First-principles data

Q: What does r²SCAN give for Cu2CdSiSe4 (Pmn21)?
A: The mean atomic volume is 22.4 Å^3/atom.

As measured, HfPt3 (P63/mmc) has a volume of 15.83 Å³/atom (diffraction).
Task: estimate the r²SCAN result for HfPt3 (Pmmn, #59).
Answer: mean atomic volume 16.2 Å^3/atom

Q: What does r²SCAN give for MgCu4Sn-type YMgNi4?
A: The mean atomic volume is 13.9 Å^3/atom.

Q: What does r²SCANh give for Ba4SrO5 (R-3m, #166)?
A: The mean atomic volume is 20.3 Å^3/atom.

Task: estimate the r²SCAN result for Pt3Se2 (R32).
Answer: mean atomic volume 18.8 Å^3/atom

Q: What does r²SCAN give for Li2In5 (P4/mbm, #127)?
A: The mean atomic volume is 22.8 Å^3/atom.

Q: What does r²SCAN give for FeIr (Pmma, #51) (spin-unpolarized)?
A: The mean atomic volume is 12.1 Å^3/atom.

Experiment gives NaCrF4 (P21/c) a volume of 12.66 Å³/atom (diffraction).
Q: What does r²SCAN+U give for NaCrF4 (P21/c)?
A: The mean atomic volume is 12.4 Å^3/atom.

Measurements on NpPd3 (Pm-3m) find a volume of 16.84 Å³/atom (diffraction).
Task: estimate the r²SCAN result for NpPd3 (Pm-3m, #221).
Answer: mean atomic volume 17.6 Å^3/atom

Task: estimate the r²SCAN result for Zr4NbC5 (R-3m, #166).
Answer: mean atomic volume 12.7 Å^3/atom

Q: What does rev-vdW-DF2 give for Sb4PTe7 (P-3m1, #164)?
A: The mean atomic volume is 31.0 Å^3/atom.

Task: estimate the r²SCAN+rVV10 result for BaZn2O3 (Cmc21).
Answer: mean atomic volume 14.7 Å^3/atom

Q: What does r²SCAN+rVV10 give for LaAsP (P21/c)?
A: The mean atomic volume is 24.0 Å^3/atom.

Task: estimate the r²SCAN+rVV10 result for MgHgCd2S4 (I-42m, #121).
Answer: mean atomic volume 24.5 Å^3/atom

Q: What does r²SCAN give for TmMn6Si6 (P6/mmm, #191)?
A: The mean atomic volume is 13.3 Å^3/atom.

Q: What does r²SCAN give for BaCuScTe3 (Cmcm, #63)?
A: The mean atomic volume is 29.6 Å^3/atom.